Relaxed structures from a DFT study of interstitial Co in PbTiO3 (P4mm)

They can include metastable forms and reference structures, such as a clean host or a free molecule. Learned potentials proposed many of the starting structures, and made any amorphous part.

A periodic cell (1 Co, 36 O, 12 Pb and 12 Ti atoms, charge +5), relaxed in DD-RSH-CAM with forces of up to 0.13 eV/Å left:
61
Lattice="7.6846 -3.8423 4.4826 3.8423 7.6846 -4.4826 -3.8423 7.6846 4.4826" pbc="T T T"
O 3.885 6.237 -2.55
O 3.899 9.222 -2.507
Ti 1.934 9.577 -2.248
Co 4.838 7.704 -1.677
O 6.01 6.383 -1.021
O 1.838 5.875 -0.535
O 1.735 9.548 -0.548
O 1.884 2.072 -0.436
Pb 11.387 3.839 0.011
Pb 3.943 3.999 0.007
Pb 7.656 3.9 0.153
Pb 7.57 7.685 0.177
Pb -0.074 7.732 0.251
Pb 3.611 7.695 0.495
O 1.99 0.014 1.268
O 3.905 2.022 1.409
O 5.701 0.007 1.474
O 7.611 5.97 1.532
Ti 2.109 2.013 1.712
O 1.88 3.826 1.732
O 5.787 3.907 1.731
O 9.385 3.913 1.67
O 3.812 5.787 1.717
O 5.685 7.702 1.663
O 3.812 9.622 1.734
Ti 2.098 13.386 1.7
O 7.63 1.887 1.773
O -0.077 5.754 1.806
O 1.878 7.697 1.788
O -0.072 9.573 1.811
O 1.825 11.57 1.753
Ti 5.732 1.887 2.052
Ti 9.561 2.014 2.242
Ti 1.874 5.688 2.184
Ti 5.728 5.765 2.204
Ti 5.741 9.602 2.208
Ti 1.874 9.696 2.199
Ti -1.928 5.706 2.296
Ti -1.968 9.691 2.312
O 2.192 1.32 3.482
O 5.4 -1.512 3.726
O 5.433 1.513 3.747
O 1.931 5.664 3.882
O 5.827 5.802 3.917
O 5.826 9.606 3.913
O 1.915 9.688 3.894
O -2.016 5.633 4.036
Pb 0.169 7.715 4.301
Pb 7.473 0.163 4.513
Pb 0.194 3.721 4.501
Pb 7.574 7.549 4.58
Pb 3.925 3.853 4.736
Pb 3.916 7.737 4.661
O 0.058 5.653 5.892
O 3.838 1.702 6.069
O 5.845 -0.067 6.232
O 1.994 3.79 6.182
O 3.842 5.851 6.284
O 5.841 7.77 6.31
O 5.635 3.791 6.4
Ti 1.888 5.862 6.528

A periodic cell (1 Co, 36 O, 12 Pb and 12 Ti atoms, charge +5, net moment 4 μB), relaxed in DD-RSH-CAM with forces of up to 0.14 eV/Å left:
61
Lattice="7.6846 -3.8423 4.4826 3.8423 7.6846 -4.4826 -3.8423 7.6846 4.4826" pbc="T T T"
O 3.842 9.294 -2.595
O 3.86 6.235 -2.523
Co 4.722 7.681 -1.691
O 6.117 6.305 -1.02
O 1.882 2.092 -0.45
O 1.807 5.86 -0.527
O 1.731 9.559 -0.546
Pb 3.942 4.024 0.012
Pb 7.653 3.926 0.145
Pb -0.081 11.418 0.098
Pb 7.609 7.673 0.155
Pb -0.054 7.745 0.267
Pb 3.592 7.701 0.592
O 2.002 0.01 1.194
O 5.702 0.008 1.445
O 3.899 2.024 1.398
O 7.617 5.971 1.531
Ti 2.119 2 1.679
O 1.873 3.821 1.726
O 5.791 3.909 1.734
O 9.371 3.904 1.694
O 5.691 7.697 1.681
Ti 2.174 13.399 1.712
O 7.618 1.874 1.777
O -0.073 5.743 1.831
O 3.809 5.778 1.775
O -0.066 9.587 1.827
O 3.81 9.624 1.798
O 1.84 11.582 1.755
O 1.85 7.698 1.87
Ti 5.729 1.875 2.037
Ti 1.87 5.669 2.218
Ti 9.599 5.742 2.228
Ti 5.746 5.763 2.22
Ti 5.755 9.595 2.213
Ti 1.87 9.726 2.231
Ti 9.525 2.021 2.252
Ti -1.937 5.699 2.286
Ti -1.962 9.716 2.297
O 2.162 1.313 3.454
O 5.376 -1.491 3.703
O 5.394 1.486 3.725
O 1.931 5.622 3.915
O 5.851 5.799 3.932
O 5.863 9.608 3.92
O 1.904 9.734 3.928
O -2.031 5.63 4.023
Pb 0.144 7.718 4.265
Pb 7.567 11.536 4.422
Pb 7.498 0.142 4.546
Pb 0.212 3.691 4.494
Pb 3.929 3.826 4.729
Pb 3.935 7.74 4.657
O 0.095 5.644 5.85
O 3.834 1.695 6.043
O 5.817 -0.054 6.219
O 2.008 3.773 6.183
O 3.84 5.851 6.28
O 5.831 7.768 6.295
O 5.633 3.793 6.402
Ti 1.908 5.883 6.502

A periodic cell (1 Co, 36 O, 12 Pb and 12 Ti atoms, charge +4, net moment 3 μB), relaxed in DD-RSH-CAM with forces of up to 0.14 eV/Å left:
61
Lattice="7.6846 -3.8423 4.4826 3.8423 7.6846 -4.4826 -3.8423 7.6846 4.4826" pbc="T T T"
O 3.849 5.884 -2.623
Co 3.849 7.683 -2.585
Ti 5.848 5.687 -2.255
O 1.884 1.898 -0.709
O 5.862 5.646 -0.542
O 1.854 5.657 -0.536
O 1.838 9.706 -0.537
Pb 0.021 3.8 0.099
Pb 3.856 3.824 0.13
Pb 7.679 3.814 0.105
Pb 0.002 7.677 0.102
Pb 7.72 7.665 0.086
Pb 3.826 11.545 0.086
Pb -0.001 11.581 0.063
Pb 3.821 7.636 0.496
O 5.787 0.039 1.617
O 5.739 7.647 1.622
O 3.826 9.584 1.596
O 7.707 1.95 1.716
O 5.745 3.813 1.713
O 7.71 5.714 1.715
O 0.011 5.768 1.685
O 3.834 5.756 1.676
O 1.947 7.68 1.66
O 0.007 9.596 1.659
O 1.906 11.557 1.695
O 3.827 1.879 1.76
O 1.891 3.814 1.787
O 1.806 0.001 1.879
O 0.008 1.798 1.877
O 9.732 3.84 1.87
Ti 5.783 9.62 2.003
Ti 5.819 5.695 2.137
Ti 1.864 9.654 2.105
Ti 9.528 1.841 2.237
Ti 5.777 1.904 2.175
Ti 1.858 5.728 2.16
Ti 9.535 5.836 2.238
Ti 2.01 1.985 2.28
O 5.825 9.659 3.712
O 5.819 -1.918 3.753
O -1.962 5.808 3.78
O 5.814 5.771 3.846
O 1.916 9.632 3.817
O 5.805 1.856 3.888
O 1.882 5.816 3.871
O 1.99 1.959 3.994
Pb 3.881 3.89 4.49
Pb -0.016 7.725 4.56
Pb 3.823 7.719 4.568
O 3.859 1.939 6.137
O 1.969 3.871 6.142
O 3.856 5.753 6.128
O 5.795 -0.035 6.186
O 5.708 3.849 6.158
O -0.025 5.818 6.164
O 5.8 7.724 6.152
Ti 1.895 5.839 6.526
Ti 5.809 5.813 6.546
Ti 5.808 1.893 6.555
Pb 3.841 3.88 7.975

A periodic cell (1 Co, 36 O, 12 Pb and 12 Ti atoms, charge +3, net moment 2 μB), relaxed in DD-RSH-CAM:
61
Lattice="7.6846 -3.8423 4.4826 3.8423 7.6846 -4.4826 -3.8423 7.6846 4.4826" pbc="T T T"
Co 3.846 7.685 -2.651
O 3.848 5.879 -2.646
Ti 5.846 5.679 -2.277
O 1.903 1.911 -0.718
O 1.833 5.637 -0.569
O 5.871 5.636 -0.567
O 1.832 9.711 -0.559
Pb 0.036 3.82 0.094
Pb 7.668 3.833 0.102
Pb 0.021 7.682 0.128
Pb 7.685 7.675 0.112
Pb 3.845 11.515 0.11
Pb 0.013 11.556 0.057
Pb 3.866 3.845 0.167
Pb 3.819 7.638 0.342
O 5.781 0.038 1.615
O 3.827 1.882 1.746
O 7.699 1.94 1.704
O 5.753 3.822 1.719
O 3.833 5.744 1.745
O 7.702 5.715 1.715
O 0.016 5.758 1.683
O 1.923 7.679 1.726
O 5.769 7.651 1.683
O 0.016 9.609 1.659
O 3.827 9.611 1.666
O 1.898 11.552 1.69
O 1.809 0.004 1.844
O 0.006 1.804 1.845
O 1.884 3.819 1.774
O 9.724 3.842 1.846
Ti 5.747 9.583 2.049
Ti 1.896 9.623 2.134
Ti 9.524 1.84 2.208
Ti 5.775 1.917 2.167
Ti 5.78 5.728 2.173
Ti 1.894 5.758 2.189
Ti 9.524 5.837 2.22
Ti 2.007 1.997 2.259
O 5.8 -1.925 3.75
O -1.953 5.805 3.778
O 1.907 9.643 3.847
O 5.828 9.666 3.755
O 5.804 1.866 3.88
O 1.883 5.801 3.903
O 5.815 5.772 3.883
O 1.995 1.973 3.971
Pb 3.869 3.864 4.5
Pb -0.006 7.726 4.556
Pb 3.819 7.703 4.563
O -0.025 5.812 6.147
O 3.856 5.757 6.138
O 5.797 7.72 6.136
O 5.784 -0.031 6.172
O 3.859 1.951 6.154
O 5.725 3.847 6.165
O 1.968 3.866 6.152
Ti 1.895 5.83 6.525
Ti 5.823 5.814 6.536
Ti 5.82 1.888 6.552
Pb 3.847 3.86 7.941

A periodic cell (1 Co, 36 O, 12 Pb and 12 Ti atoms, net moment 1 μB), relaxed in DD-RSH-CAM with forces of up to 0.19 eV/Å left:
61
Lattice="7.6846 -3.8423 4.4826 3.8423 7.6846 -4.4826 -3.8423 7.6846 4.4826" pbc="T T T"
O 3.775 5.688 -2.579
Co 3.874 7.668 -2.552
Ti 5.815 5.737 -2.138
O 1.857 1.893 -0.702
O 1.832 5.655 -0.519
O 1.839 9.701 -0.514
O 5.85 5.685 -0.356
Pb 0.028 7.711 0.125
Pb 7.69 7.66 0.124
Pb 0.041 3.802 0.189
Pb 3.898 3.873 0.175
Pb 7.702 3.868 0.182
Pb 0.032 11.608 0.195
Pb 3.811 11.566 0.16
Pb 3.841 7.674 0.328
O 5.781 0.034 1.652
O 7.693 1.91 1.684
O 3.879 1.976 1.746
O 5.804 3.843 1.743
O 1.945 3.859 1.748
O 0.009 5.757 1.697
O 3.848 5.785 1.725
O 7.726 5.789 1.716
O 1.928 7.693 1.699
O 5.776 7.697 1.672
O -0.006 9.624 1.695
O 3.857 9.586 1.686
O 1.946 11.495 1.699
O 2.013 0.094 1.885
O 0.013 1.98 1.931
O 9.562 3.856 1.937
Ti 5.791 9.633 2.039
Ti 5.812 5.763 2.123
Ti 1.907 9.652 2.149
Ti 5.799 1.923 2.172
Ti 1.9 5.772 2.167
Ti 9.561 1.87 2.254
Ti 1.99 1.983 2.281
Ti 9.576 5.823 2.269
O 5.844 -1.97 3.772
O -1.978 5.849 3.783
O 5.824 5.796 3.838
O 5.867 9.705 3.754
O 5.836 1.881 3.884
O 1.905 5.808 3.874
O 1.922 9.661 3.864
O 2 1.978 3.991
Pb 3.873 3.876 4.545
Pb 3.84 7.715 4.587
Pb -0.05 7.716 4.692
O 3.853 5.797 6.035
O 3.877 1.914 6.067
O 1.925 3.861 6.062
O 5.792 3.852 6.073
O 0.059 5.783 6.143
O 5.77 0.001 6.185
O 5.725 7.688 6.152
Ti 1.919 5.796 6.534
Ti 5.79 1.917 6.551
Ti 5.78 5.793 6.55
Pb 3.861 3.846 8.274

A periodic cell (1 Co, 36 O, 12 Pb and 12 Ti atoms, charge -1), relaxed in DD-RSH-CAM with forces of up to 0.15 eV/Å left:
61
Lattice="7.6846 -3.8423 4.4826 3.8423 7.6846 -4.4826 -3.8423 7.6846 4.4826" pbc="T T T"
O 3.931 5.808 -2.602
Co 3.986 7.7 -2.515
Ti 1.974 5.967 -2.274
Ti 1.974 9.411 -2.26
Ti 5.818 5.748 -2.245
O 1.923 1.932 -0.689
O 5.827 5.73 -0.528
O 1.888 5.776 -0.545
O 1.882 9.603 -0.531
Pb 0.057 7.692 0.076
Pb 0.024 11.526 0.144
Pb 3.828 11.527 0.126
Pb 7.584 3.843 0.172
Pb 0.038 3.87 0.188
Pb 3.831 3.871 0.186
Pb 3.819 7.682 0.213
Pb 7.765 7.667 0.191
O 7.614 1.775 1.634
O 5.698 -0.022 1.681
O 3.87 1.953 1.69
O 5.784 3.848 1.718
O 1.949 3.855 1.73
O 0.035 5.764 1.703
O 3.857 5.768 1.718
O 7.64 5.911 1.665
O 1.948 7.701 1.721
O 5.747 7.741 1.748
O 0.023 9.63 1.679
O 3.857 9.669 1.705
O 1.923 11.543 1.701
O 2.04 0.012 1.832
O 0.1 1.906 1.893
O 8.813 3.841 2.057
Ti 1.917 9.625 2.139
Ti 5.779 9.627 2.087
Ti 5.803 1.909 2.152
Ti 1.935 5.783 2.174
Ti 5.818 5.8 2.152
Ti 1.995 1.957 2.264
O 5.841 -2.008 3.81
O -1.938 5.805 3.808
O 1.873 9.606 3.848
O 5.857 9.741 3.818
O 5.854 1.898 3.871
O 1.9 5.79 3.88
O 5.859 5.795 3.872
O 2.01 1.988 3.976
Pb 3.912 3.863 4.603
Pb 0.01 7.718 4.631
Pb 3.915 7.722 4.639
O 3.882 1.917 6.122
O 1.971 3.867 6.082
O 5.768 3.862 6.133
O 3.859 5.82 6.11
O 5.821 7.726 6.126
O 5.827 -0.008 6.153
O 0.02 5.718 6.161
Ti 5.81 1.893 6.577
Ti 1.919 5.778 6.565
Ti 5.806 5.829 6.561
Pb 3.795 3.864 8.432

A periodic cell (1 Co, 36 O, 12 Pb and 12 Ti atoms, charge -1), relaxed in DD-RSH-CAM with forces of up to 0.19 eV/Å left:
61
Lattice="7.6846 -3.8423 4.4826 3.8423 7.6846 -4.4826 -3.8423 7.6846 4.4826" pbc="T T T"
O 3.936 5.705 -2.576
Co 3.774 7.686 -2.584
Ti 5.825 5.733 -2.2
Ti 1.885 5.686 -2.097
Ti 1.896 9.685 -2.104
O 1.869 1.875 -0.718
O 5.849 5.691 -0.489
O 1.88 5.667 -0.307
O 1.863 9.701 -0.318
Pb 0.09 7.715 0.11
Pb 3.811 11.539 0.126
Pb 0.038 3.791 0.222
Pb 3.874 3.865 0.191
Pb 7.741 7.66 0.158
Pb 0.012 11.621 0.198
Pb 7.804 3.833 0.29
Pb 3.825 7.671 0.309
O 5.733 0.008 1.622
O 3.853 1.926 1.708
O 7.631 1.867 1.689
O 0.013 5.774 1.718
O 3.877 5.784 1.714
O 7.654 5.814 1.712
O 1.948 7.698 1.704
O 5.76 7.709 1.674
O 0.008 9.622 1.705
O 3.866 9.616 1.668
O 1.97 11.562 1.737
O 1.974 3.834 1.782
O 5.767 3.839 1.753
O 1.985 0.01 1.928
O 0.098 1.986 1.893
O 9.501 3.843 1.925
Ti 5.788 9.634 2.011
Ti 1.911 5.765 2.112
Ti 1.914 9.648 2.099
Ti 5.785 1.915 2.163
Ti 5.815 5.765 2.158
Ti 1.981 1.956 2.29
O 5.841 -1.962 3.733
O 5.871 9.714 3.73
O 1.903 5.809 3.835
O -1.989 5.877 3.768
O 1.899 9.615 3.815
O 5.814 1.873 3.872
O 5.826 5.801 3.872
O 1.985 1.975 4.005
Pb 3.87 3.89 4.53
Pb -0.044 7.729 4.634
Pb 3.843 7.736 4.596
O 3.858 1.938 6.046
O 1.903 3.88 6.03
O 5.795 3.864 6.032
O 3.831 5.799 6.024
O -0.003 5.779 6.139
O 5.768 7.64 6.114
O 5.776 0.073 6.154
Ti 5.787 1.943 6.531
Ti 1.913 5.799 6.501
Ti 5.787 5.789 6.525
Pb 3.823 3.873 8.267

A periodic cell (1 Co, 36 O, 12 Pb and 12 Ti atoms, charge +1, net moment 2 μB), relaxed in DD-RSH-CAM with forces of up to 0.19 eV/Å left:
61
Lattice="7.6846 -3.8423 4.4826 3.8423 7.6846 -4.4826 -3.8423 7.6846 4.4826" pbc="T T T"
O 3.777 5.712 -2.678
Co 3.87 7.656 -2.729
Ti 5.799 5.724 -2.184
O 1.877 1.918 -0.712
O 1.829 5.682 -0.57
O 1.853 9.668 -0.547
O 5.839 5.685 -0.4
Pb 7.691 3.866 0.134
Pb 7.667 7.648 0.121
Pb 0.033 7.683 0.135
Pb 3.784 11.536 0.136
Pb 0.031 11.64 0.129
Pb 0.039 3.804 0.151
Pb 3.891 3.867 0.153
Pb 3.825 7.632 0.282
O 5.77 0.039 1.629
O 3.843 9.575 1.649
O 7.678 1.918 1.669
O 3.854 1.956 1.716
O 1.919 3.849 1.74
O 5.777 3.832 1.719
O 0.006 5.759 1.695
O 3.831 5.759 1.712
O 7.707 5.768 1.715
O 1.927 7.669 1.686
O 5.762 7.666 1.66
O -0.005 9.591 1.682
O 1.931 11.481 1.661
O 1.976 0.075 1.8
O 9.588 3.855 1.841
O 0.006 1.935 1.851
Ti 5.789 5.739 2.128
Ti 1.909 9.636 2.122
Ti 5.741 9.574 2.052
Ti 5.775 1.926 2.156
Ti 9.543 1.876 2.201
Ti 1.984 1.984 2.248
Ti 1.902 5.757 2.182
Ti 9.559 5.815 2.233
O 5.8 -1.933 3.736
O -1.933 5.759 3.809
O 5.772 5.751 3.844
O 1.952 9.646 3.836
O 5.773 9.617 3.764
O 5.791 1.902 3.87
O 1.936 5.771 3.895
O 2.015 1.968 3.96
Pb 3.878 3.857 4.479
Pb -0.113 7.731 4.626
Pb 3.827 7.756 4.556
O 0.031 5.765 6.107
O 5.723 7.693 6.131
O 5.767 -0.017 6.173
O 3.858 1.935 6.182
O 2 3.841 6.187
O 5.706 3.836 6.19
O 3.847 5.705 6.156
Ti 1.859 5.848 6.492
Ti 5.819 5.826 6.535
Ti 5.798 1.879 6.579
Pb 3.775 3.973 7.911

A periodic cell (36 O, 12 Pb and 12 Ti atoms), relaxed in DD-RSH-CAM:
60
Lattice="7.6846 -3.8423 4.4826 3.8423 7.6846 -4.4826 -3.8423 7.6846 4.4826" pbc="T T T"
Pb 3.839 7.686 -4.375
O 3.845 5.763 -2.849
Ti 5.765 5.768 -2.382
O 1.93 1.924 -0.677
O 1.927 5.768 -0.683
O 5.767 5.771 -0.678
O 1.921 9.599 -0.677
Pb 0.001 3.846 0.114
Pb 3.839 3.841 0.11
Pb 7.681 3.843 0.11
Pb 0.009 7.691 0.115
Pb 3.844 7.682 0.113
Pb 7.699 7.691 0.103
Pb 0.005 11.523 0.11
Pb 3.845 11.53 0.112
O 1.919 0.005 1.633
O 5.761 0.001 1.632
O 0 1.925 1.638
O 3.84 1.918 1.636
O 7.686 1.92 1.636
O 1.925 3.847 1.64
O 5.76 3.84 1.64
O 9.606 3.844 1.632
O -0.003 5.758 1.643
O 3.842 5.763 1.638
O 7.682 5.758 1.643
O 1.917 7.684 1.641
O 5.761 7.687 1.65
O 0 9.604 1.639
O 3.841 9.604 1.64
O 1.921 11.527 1.645
Ti 1.919 1.923 2.101
Ti 5.764 1.922 2.099
Ti 9.608 1.924 2.094
Ti 1.921 5.764 2.106
Ti 5.769 5.766 2.105
Ti 9.604 5.761 2.099
Ti 1.926 9.608 2.105
Ti 5.769 9.603 2.104
O 5.761 -1.905 3.803
O 1.929 1.923 3.805
O 5.764 1.908 3.806
O -1.917 5.768 3.813
O 1.928 5.755 3.813
O 5.769 5.762 3.81
O 1.925 9.608 3.812
O 5.766 9.607 3.81
Pb 3.836 3.847 4.593
Pb -0.003 7.694 4.591
Pb 3.845 7.685 4.591
O 5.756 0.002 6.121
O 3.839 1.925 6.13
O 1.916 3.848 6.122
O 5.766 3.842 6.124
O -0.003 5.764 6.12
O 3.844 5.761 6.123
O 5.764 7.684 6.117
Ti 5.763 1.928 6.59
Ti 1.921 5.771 6.579
Ti 5.765 5.764 6.583

A periodic cell (1 Co, 36 O, 12 Pb and 12 Ti atoms, charge +2, net moment 1 μB), relaxed in HSE06 with forces of up to 0.12 eV/Å left:
61
Lattice="7.6846 -3.8423 4.4826 3.8423 7.6846 -4.4826 -3.8423 7.6846 4.4826" pbc="T T T"
O 3.839 5.744 -2.656
Co 3.849 7.682 -2.648
Ti 5.816 5.698 -2.272
O 1.899 1.916 -0.666
O 1.841 5.665 -0.552
O 5.846 5.669 -0.555
O 1.849 9.68 -0.54
Pb 0.03 3.786 0.136
Pb 7.704 3.837 0.139
Pb 0.025 7.678 0.133
Pb 7.682 7.665 0.121
Pb 3.826 11.517 0.109
Pb 0.007 11.595 0.099
Pb 3.872 3.852 0.157
Pb 3.818 7.639 0.296
O 5.756 0.026 1.657
O 3.845 1.926 1.736
O 7.679 1.911 1.701
O 5.765 3.834 1.74
O 0.014 5.754 1.715
O 3.842 5.756 1.734
O 7.689 5.757 1.717
O 1.925 7.679 1.714
O 5.763 7.663 1.682
O 0.008 9.609 1.691
O 3.832 9.601 1.666
O 1.927 11.535 1.692
O 1.946 0.013 1.834
O 0.012 1.934 1.848
O 1.923 3.841 1.765
O 9.59 3.835 1.838
Ti 1.898 9.626 2.15
Ti 5.742 9.581 2.069
Ti 5.772 1.922 2.185
Ti 9.531 1.851 2.216
Ti 5.785 5.736 2.184
Ti 1.9 5.76 2.198
Ti 9.545 5.814 2.229
Ti 1.995 1.991 2.258
O 5.79 -1.938 3.799
O -1.951 5.789 3.828
O 5.806 9.649 3.798
O 5.788 1.894 3.91
O 1.914 5.784 3.923
O 5.794 5.768 3.908
O 1.923 9.633 3.87
O 1.998 1.977 3.981
Pb 3.868 3.863 4.527
Pb -0.066 7.726 4.601
Pb 3.804 7.709 4.585
O -0.014 5.766 6.15
O 5.755 7.7 6.143
O 5.756 -0.017 6.179
O 3.853 1.947 6.185
O 5.73 3.846 6.197
O 1.963 3.855 6.186
O 3.845 5.744 6.174
Ti 5.81 1.887 6.584
Ti 1.881 5.824 6.552
Ti 5.814 5.811 6.569
Pb 3.811 3.869 8.022

A periodic cell (1 Co, 36 O, 12 Pb and 12 Ti atoms, charge +1, net moment 2 μB), relaxed in HSE06:
61
Lattice="7.6846 -3.8423 4.4826 3.8423 7.6846 -4.4826 -3.8423 7.6846 4.4826" pbc="T T T"
O 3.845 5.632 -2.669
Co 3.845 7.661 -2.512
Ti 5.772 5.731 -2.312
O 1.861 1.896 -0.686
O 1.864 5.71 -0.593
O 5.833 5.696 -0.594
O 1.884 9.652 -0.58
Pb 0.015 3.849 0.125
Pb 3.844 3.866 0.144
Pb 7.664 3.853 0.125
Pb 0.022 7.679 0.122
Pb 7.678 7.679 0.112
Pb 3.83 11.515 0.106
Pb 0.017 11.557 0.105
Pb 3.83 7.663 0.293
O 5.758 0.012 1.636
O 3.841 1.93 1.68
O 7.681 1.912 1.657
O 1.943 3.858 1.713
O 5.77 3.85 1.7
O 0.005 5.751 1.697
O 3.85 5.768 1.734
O 7.694 5.763 1.684
O 1.911 7.684 1.719
O 5.784 7.678 1.696
O 0.004 9.622 1.683
O 3.845 9.594 1.703
O 1.959 11.517 1.663
O 1.948 0.003 1.787
O 0.006 2.02 1.794
O 9.586 3.843 1.794
Ti 5.767 1.929 2.131
Ti 5.764 9.607 2.091
Ti 9.583 1.894 2.172
Ti 1.936 1.963 2.198
Ti 1.907 5.76 2.185
Ti 5.793 5.752 2.172
Ti 9.592 5.8 2.186
Ti 1.905 9.631 2.151
O 5.824 -1.97 3.776
O -1.981 5.807 3.824
O 5.852 9.682 3.818
O 5.79 1.903 3.853
O 1.959 1.952 3.917
O 1.902 5.771 3.906
O 5.811 5.761 3.893
O 1.908 9.647 3.872
Pb 3.855 3.845 4.535
Pb -0.033 7.727 4.594
Pb 3.831 7.71 4.587
O 5.734 0.005 6.15
O 3.849 1.94 6.121
O 1.937 3.843 6.125
O 5.757 3.841 6.138
O 3.838 5.743 6.107
O -0.004 5.762 6.123
O 5.726 7.683 6.118
Ti 1.886 5.798 6.522
Ti 5.786 5.799 6.544
Ti 5.78 1.908 6.581
Pb 3.808 3.927 8.271

A periodic cell (1 Co, 36 O, 12 Pb and 12 Ti atoms, net moment 1 μB), relaxed in HSE06:
61
Lattice="7.6846 -3.8423 4.4826 3.8423 7.6846 -4.4826 -3.8423 7.6846 4.4826" pbc="T T T"
O 3.851 5.651 -2.587
Co 3.862 7.664 -2.485
Ti 5.774 5.772 -2.249
Ti 1.931 9.623 -2.249
O 1.872 1.897 -0.655
O 1.856 5.707 -0.528
O 5.856 5.705 -0.525
O 1.873 9.674 -0.527
Pb 0.025 7.697 0.132
Pb 7.711 7.678 0.128
Pb 3.836 11.549 0.129
Pb 0.032 3.845 0.165
Pb 3.853 3.854 0.177
Pb 7.694 3.858 0.163
Pb 0.021 11.554 0.152
Pb 3.839 7.688 0.263
O 5.758 0.015 1.66
O 7.687 1.9 1.68
O 3.868 1.958 1.709
O 1.948 3.861 1.728
O 5.799 3.859 1.724
O 0.009 5.765 1.708
O 3.864 5.78 1.721
O 7.706 5.796 1.697
O 1.922 7.701 1.71
O 5.786 7.701 1.686
O 0.007 9.636 1.703
O 3.858 9.609 1.703
O 1.962 11.535 1.694
O 2.04 0.016 1.869
O 0.015 2.014 1.863
O 9.518 3.852 1.874
Ti 5.786 9.627 2.083
Ti 1.939 1.936 2.245
Ti 5.788 1.93 2.158
Ti 9.607 1.926 2.231
Ti 1.921 5.769 2.168
Ti 5.81 5.774 2.158
Ti 1.92 9.648 2.157
O 5.823 -1.963 3.81
O -1.982 5.841 3.835
O 5.862 9.686 3.815
O 5.816 1.904 3.881
O 1.912 5.794 3.889
O 5.828 5.798 3.881
O 1.922 9.651 3.879
O 1.974 1.968 3.967
Pb 3.863 3.861 4.557
Pb 0 7.722 4.638
Pb 3.858 7.718 4.607
O 3.867 1.936 6.098
O 1.927 3.859 6.094
O 5.78 3.859 6.114
O 0.016 5.761 6.15
O 3.847 5.784 6.088
O 5.76 0.017 6.183
O 5.744 7.691 6.153
Ti 5.783 1.921 6.586
Ti 1.91 5.788 6.56
Ti 5.779 5.801 6.577
Pb 3.85 3.868 8.416

A periodic cell (1 Co, 36 O, 12 Pb and 12 Ti atoms, charge +2, net moment 1 μB), relaxed in DD-RSH-CAM:
61
Lattice="7.6846 -3.8423 4.4826 3.8423 7.6846 -4.4826 -3.8423 7.6846 4.4826" pbc="T T T"
O 3.845 5.817 -2.638
Co 3.848 7.685 -2.628
Ti 5.817 5.711 -2.254
O 1.881 1.895 -0.708
O 1.843 5.66 -0.554
O 5.848 5.664 -0.547
O 1.843 9.691 -0.543
Pb 0.037 3.802 0.143
Pb 0.029 7.681 0.144
Pb 7.682 7.665 0.137
Pb 3.823 11.518 0.132
Pb 0.015 11.579 0.114
Pb 3.863 3.847 0.188
Pb 7.701 3.839 0.155
Pb 3.814 7.642 0.321
O 5.76 0.027 1.643
O 7.688 1.919 1.705
O 5.766 3.83 1.739
O 7.695 5.746 1.721
O 0.013 5.75 1.699
O 1.921 7.68 1.737
O 5.761 7.661 1.692
O 0.009 9.617 1.677
O 3.827 9.609 1.682
O 1.908 11.549 1.704
O 3.834 1.915 1.752
O 1.903 3.822 1.778
O 3.836 5.748 1.756
O 1.911 0.005 1.854
O 0.007 1.865 1.857
O 9.624 3.841 1.855
Ti 5.747 9.588 2.053
Ti 5.774 1.916 2.18
Ti 9.544 1.872 2.223
Ti 5.784 5.74 2.186
Ti 1.897 5.756 2.204
Ti 9.547 5.805 2.235
Ti 1.896 9.627 2.157
Ti 1.98 1.963 2.274
O 5.817 -1.961 3.758
O -1.968 5.814 3.788
O 5.838 9.684 3.763
O 5.801 1.876 3.891
O 1.889 5.785 3.916
O 5.81 5.776 3.896
O 1.905 9.643 3.865
O 1.98 1.96 3.987
Pb 3.865 3.858 4.525
Pb -0.064 7.725 4.615
Pb 3.814 7.712 4.598
O 3.856 1.944 6.146
O 1.966 3.858 6.144
O 3.848 5.755 6.131
O 5.773 7.716 6.146
O 5.773 -0.028 6.18
O 5.729 3.846 6.16
O -0.02 5.777 6.159
Ti 1.89 5.816 6.53
Ti 5.807 5.81 6.545
Ti 5.805 1.889 6.561
Pb 3.821 3.861 8.057

A periodic cell (1 Co, 36 O, 12 Pb and 12 Ti atoms, charge +2, net moment 3 μB), relaxed in DD-RSH-CAM with forces of up to 0.11 eV/Å left:
61
Lattice="7.6846 -3.8423 4.4826 3.8423 7.6846 -4.4826 -3.8423 7.6846 4.4826" pbc="T T T"
O 3.845 5.734 -2.636
Co 3.848 7.684 -2.611
Ti 5.822 5.691 -2.263
O 1.884 1.903 -0.697
O 1.838 5.66 -0.557
O 5.854 5.658 -0.559
O 1.841 9.69 -0.545
Pb 0.026 7.68 0.138
Pb 7.681 7.668 0.127
Pb 3.826 11.512 0.117
Pb 0.008 11.603 0.127
Pb 0.032 3.779 0.16
Pb 7.716 3.838 0.167
Pb 3.878 3.853 0.175
Pb 3.82 7.64 0.334
O 5.747 0.024 1.655
O 3.843 1.934 1.742
O 7.678 1.901 1.705
O 5.777 3.837 1.74
O 0.015 5.752 1.711
O 3.844 5.768 1.732
O 7.688 5.771 1.717
O 1.934 7.677 1.71
O 5.755 7.664 1.674
O 0.009 9.614 1.686
O 3.832 9.592 1.66
O 1.936 11.53 1.695
O 1.932 3.84 1.771
O 1.955 0.006 1.857
O 0.008 1.947 1.868
O 9.58 3.842 1.858
Ti 1.899 9.624 2.15
Ti 5.743 9.581 2.054
Ti 5.771 1.921 2.184
Ti 9.534 1.855 2.223
Ti 5.79 5.741 2.184
Ti 1.901 5.757 2.199
Ti 9.542 5.822 2.235
Ti 1.991 1.986 2.267
O 5.804 -1.956 3.768
O -1.965 5.802 3.799
O 5.823 9.667 3.765
O 5.791 1.891 3.896
O 1.907 5.783 3.912
O 5.799 5.771 3.895
O 1.918 9.634 3.857
O 1.999 1.979 3.979
Pb 3.869 3.862 4.51
Pb -0.081 7.726 4.628
Pb 3.8 7.708 4.599
O -0.014 5.752 6.149
O 5.744 7.702 6.148
O 5.748 -0.013 6.179
O 3.853 1.962 6.173
O 5.714 3.847 6.185
O 1.98 3.853 6.173
O 3.841 5.731 6.162
Ti 1.877 5.819 6.537
Ti 5.808 1.887 6.57
Ti 5.811 5.812 6.555
Pb 3.809 3.867 7.999
